Simulation summary

[r2SCAN+rVV10] TlTaS3 (space group Pnma): average volume per atom = 23.0 Å^3/atom [experimental value: volume = 22.97 Å³/atom (diffraction)]
[HSE06] TlInThF6 (space group P-6): average volume per atom = 17.9 Å^3/atom
[r2SCAN+rVV10] MnI2·2H2O (space group Imm2): average volume per atom = 17.4 Å^3/atom
[PBE] YOsB2 (space group Pnma): average volume per atom = 12.5 Å^3/atom
[r2SCAN] Ca2In (space group Pnma): average volume per atom = 32.1 Å^3/atom [experimental value: volume = 32.53 Å³/atom (diffraction)]
[PBE] Li6CuO2(O2)4 (space group Cm): average volume per atom = 9.3 Å^3/atom
[r2SCAN+rVV10] NaLi2Zn3P3 (space group R3m), no spin: average volume per atom = 15.6 Å^3/atom
[r2SCAN] MgCuP (space group Pnma): average volume per atom = 14.7 Å^3/atom
[r2SCAN] RbSiON (space group Pca2_1): average volume per atom = 14.6 Å^3/atom
[r2SCAN] K3Ca2MnBi3 (space group P4/nmm): average volume per atom = 37.5 Å^3/atom
[r2SCAN+U] Li2VIO7 (space group P-1): average volume per atom = 10.9 Å^3/atom
[r2SCAN] Ra2MgPoO6 (space group Fm-3m): average volume per atom = 14.9 Å^3/atom
[PBE] Li2RhF6 (space group P42/mnm): average volume per atom = 11.4 Å^3/atom [experimental value: volume = 10.83 Å³/atom (diffraction)]
[PBE] ZrOsSi (space group Pnma): average volume per atom = 16.3 Å^3/atom
[optB86b-vdW] calcium peroxide (space group P6_3/mmc): average volume per atom = 13.8 Å^3/atom
[PBE] Na3AlH4I2 (space group Cmc2_1): average volume per atom = 32.0 Å^3/atom
[HSEsol] BaMg4GeSb2 (space group R-3m): average volume per atom = 27.6 Å^3/atom
[r2SCAN+U] RbCr2F6 (space group P2/m): average volume per atom = 14.6 Å^3/atom
[r2SCAN+rVV10] CsYTe2 (space group R-3m): average volume per atom = 38.9 Å^3/atom
[PBE] La2Pd6Cu3Al8 (space group R-3m): average volume per atom = 16.6 Å^3/atom
[r2SCAN+U] manganese(IV) selenite (space group P2_1/c): average volume per atom = 14.0 Å^3/atom
[r2SCAN+rVV10] spinel Li2MnCl4: average volume per atom = 20.1 Å^3/atom
[r2SCAN+U] rock-salt manganese(II) oxide (space group Fm-3m): average volume per atom = 10.9 Å^3/atom [experimental value: volume = 10.99 Å³/atom (diffraction)]
[r2SCAN] SrPdF6 (space group R-3m): average volume per atom = 13.1 Å^3/atom
[r2SCAN+D4] Li4BiSe2I3 (space group P-3m1): average volume per atom = 26.4 Å^3/atom
[PBE] ReB2 (space group Pmmn): average volume per atom = 9.2 Å^3/atom [experimental value: ReB2 (P63/mmc): volume = 9.08 Å³/atom (diffraction)]
[PBE] Dy2PtAu3In2 (space group R3m): average volume per atom = 21.1 Å^3/atom
[PBE] simmonsite (Na2LiAlF6): average volume per atom = 11.0 Å^3/atom [experimental value: volume = 10.65 Å³/atom (diffraction)]
[r2SCAN] Na2LiAuO2 (space group Fmmm): average volume per atom = 15.9 Å^3/atom
[HSE06] potassium arsenide (space group R3m): average volume per atom = 44.4 Å^3/atom [experimental value: K3As (P63/mmc): volume = 36.99 Å³/atom (diffraction)]
[r2SCAN] Mg2Hf5O12 (space group P-1): average volume per atom = 11.5 Å^3/atom
[r2SCAN] Pd6HgZn (space group P4/mmm): average volume per atom = 15.3 Å^3/atom